Computed values

formula	symmetry	case	functional	result	observed
BaFeH6Rb	F-43m	-	HSE06	calculated direct band gap 3.71 eV	-
monoclinic NiP2	-	using the r²SCAN-relaxed structure	G0W0@r2SCAN	calculated direct band gap 0.63 eV	optical gap = 0.73 eV (298 K)
CsCuS3Zr	Cmcm	using the r²SCAN-relaxed structure	G0W0@r2SCAN, plus r2SCAN's shift by spin-orbit coupling	calculated direct band gap 1.73 eV	band gap = 1.42 eV (diffuse reflectance)
wurtzite-stannite Cu2CdGeS4	Pmn21	on the r2SCAN structure	G0W0@r2SCAN, plus r2SCAN's shift by spin-orbit coupling	calculated direct band gap 1.63 eV	band gap = 2.0 eV (wurtz-stannite, 300 K, average or recommended value)
Cs2AgInCl6 double perovskite	Fm-3m	on the r2SCAN+rVV10 structure	G0W0@r2SCAN	calculated direct band gap 3.36 eV	-
O20P5Rb3Ti3	Pca21	using the r²SCAN-relaxed structure	G0W0@r2SCAN	calculated direct band gap 5.04 eV	band gap = 3.54 eV (orthorhombic, UV-Vis diffuse reflectance)
O6Sr2VW	C2/m	-	HSE06	calculated direct band gap 1.12 eV	-
Ba5Bi3	P63/mcm	-	HSE06	calculated direct band gap 0.54 eV	-
La3N4Ta	Pmn21	-	r2SCAN	calculated direct band gap 0.28 eV; calculated fundamental gap including spin–orbit effects 0.11 eV	-
CuC3NH4I	P-1	-	GW (G0W0@r2SCAN)	calculated direct band gap 2.88 eV; calculated fundamental gap including spin–orbit effects 2.62 eV; calculated minimum direct band gap with spin-orbit coupling 2.88 eV	-
MoNaO8PuW	I-4	-	HSE06	calculated direct band gap 2.70 eV	-
GeN4SnZn2	Pmn21	-	GW (G0W0@r2SCAN)	calculated direct band gap 2.14 eV; calculated fundamental gap including spin–orbit effects 2.14 eV; calculated minimum direct band gap with spin-orbit coupling 2.14 eV	-
wurtzite-stannite Cu2S4SnZn	-	-	GW (G0W0@r2SCAN)	calculated direct band gap 1.12 eV; calculated fundamental gap including spin–orbit effects 1.12 eV; calculated minimum direct band gap with spin-orbit coupling 1.12 eV	-
Co2FeO4	P4122	-	HSE06	calculated direct band gap 3.26 eV	-
FNTh	R-3m	-	GW (G0W0@r2SCAN)	calculated direct band gap 3.57 eV; calculated fundamental gap including spin–orbit effects 3.55 eV; calculated minimum direct band gap with spin-orbit coupling 3.55 eV	band gap = 3.0 eV (approximate experimental value)
CeN2Sr	R-3m	-	GW (G0W0@r2SCAN)	calculated direct band gap 1.87 eV; calculated fundamental gap including spin–orbit effects 1.77 eV; calculated minimum direct band gap with spin-orbit coupling 1.77 eV	-